At the r2SCAN level, CaPbPd6 [P4/mmm, #123] shows a volume per atom of 17.0 Å^3/atom.
According to r2SCAN+rVV10, GeKLaSe4 [P21, #4] has a volume per atom of 29.4 Å^3/atom.
In experiments on Li2O3Ti (C2/c), the volume is 8.86 Å³/atom (diffraction). At the r2SCAN level, Li2O3Ti [Cmc21, #36] shows a volume per atom of 11.0 Å^3/atom.
According to PBE, As3Hg2In3Se2 [C2221, #20] (non-spin-polarized) has a volume per atom of 30.1 Å^3/atom.
At the r2SCAN level, Cs2F6Pt [Fm-3m, #225] shows a volume per atom of 20.5 Å^3/atom.
As measured, Al2CaO4 (P21/c) has a volume of 12.73 Å³/atom (diffraction). According to r2SCAN, Al2CaO4 [P21/m, #11] has a volume per atom of 10.3 Å^3/atom.
Measurements on Bi2Th (P4/nmm) find a volume of 31.27 Å³/atom (diffraction). At the PBE level, Bi2Th [P4/nmm, #129] shows a volume per atom of 32.4 Å^3/atom.
In the lab, TlTeF5 (Pnma) shows a volume of 17.93 Å³/atom (diffraction). According to r2SCAN, TlTeF5 [Pnma] has a volume per atom of 17.6 Å^3/atom.
Measurements on AgAlSe2 (I-42d) find a volume of 23.83 Å³/atom (diffraction). According to r2SCAN+rVV10, chalcopyrite AgAlSe2 has a volume per atom of 24.3 Å^3/atom.
According to r2SCAN+rVV10, ClO2SbZn [Cmcm, #63] has a volume per atom of 21.2 Å^3/atom.
At the r2SCAN level, CdKO4P [I-4, #82] shows a volume per atom of 15.9 Å^3/atom.
According to r2SCAN, Sr3B2N4 [Pm-3m] has a volume per atom of 16.5 Å^3/atom.
At the r2SCAN level, NNiSbTh [P4/nmm, #129] shows a volume per atom of 19.1 Å^3/atom.
At the r2SCAN level, Be3O7TeZn [R3m, #160] shows a volume per atom of 10.1 Å^3/atom.
According to r2SCAN, GePt2 [Pnma, #62] has a volume per atom of 15.6 Å^3/atom.
At the r2SCAN level, Cu2ThN2 [P-3m1] shows a volume per atom of 13.2 Å^3/atom.
According to r2SCAN, AsGaTh2 [P4/mmm, #123] has a volume per atom of 27.8 Å^3/atom.
As measured, Ru2Sm (Fd-3m) has a volume of 18.03 Å³/atom (diffraction). At the r2SCAN level, C15 Ru2Sm shows a volume per atom of 18.1 Å^3/atom.
According to r2SCAN+rVV10, Cl2GeY2 [R-3m, #166] has a volume per atom of 26.3 Å^3/atom.
At the r2SCAN level, C2NiSr [Amm2, #38] shows a volume per atom of 14.0 Å^3/atom.
According to r2SCAN+rVV10, Li2ZnS2 [P3m1] has a volume per atom of 16.3 Å^3/atom.
At the r2SCAN level, NaBaMgAg [P4/nmm] shows a volume per atom of 33.7 Å^3/atom.
At the HSE06+D3 level, I2S2Ta [P-1, #2] shows a volume per atom of 26.7 Å^3/atom.
According to PBEsol, DyFeSi [P4/nmm, #129] has a volume per atom of 17.0 Å^3/atom.
According to r2SCAN+rVV10, AgBaPdSr [F-43m, #216] has a volume per atom of 28.6 Å^3/atom.
According to r2SCAN+rVV10, BiCaPt [F-43m, #216] has a volume per atom of 25.3 Å^3/atom.
At the r2SCAN level, As2BaO11Ta2 [R32, #155] shows a volume per atom of 14.6 Å^3/atom.
Experiment gives SbO(AsO4) (P212121) a volume of 14.04 Å³/atom (diffraction). At the r2SCAN+rVV10 level, SbO(AsO4) [Pnma] shows a volume per atom of 12.9 Å^3/atom.
According to r2SCAN, Er3Pt4 [R-3, #148] has a volume per atom of 19.7 Å^3/atom.
According to r2SCAN, Lu2Ru5B4 [Fmmm] has a volume per atom of 13.3 Å^3/atom.
According to r2SCAN+rVV10, RhYZn [Pnma, #62] has a volume per atom of 18.4 Å^3/atom.
According to r2SCAN, AlPt3 [Fm-3m, #225] has a volume per atom of 15.1 Å^3/atom.